NbCo$_3$ (No. 186) by vdW-DF2 → net magnetic moment μ 0.58 Bohr magnetons per atom [experiment: NbCo3 (C15, Fd-3m): saturation moment per atom = 0.128 μB]
tetrahedrite Cu$_{12}$Sb$_4$S$_{13}$ by GGA-PBE → a-axis length 10.393 Å [experiment: a = 10.327 Å (tetrahedrite, 298 K, X-ray diffraction)]
Na2In2GeSe6 (Cc) by r2SCAN+D3 → mean atomic volume 28.3 Å³ per atom [experiment: volume = 28.33 Å³/atom (293 K, diffraction)]
GdFeO3 (Pnma) by revPBE+D3 → static ε$_r$ 50.5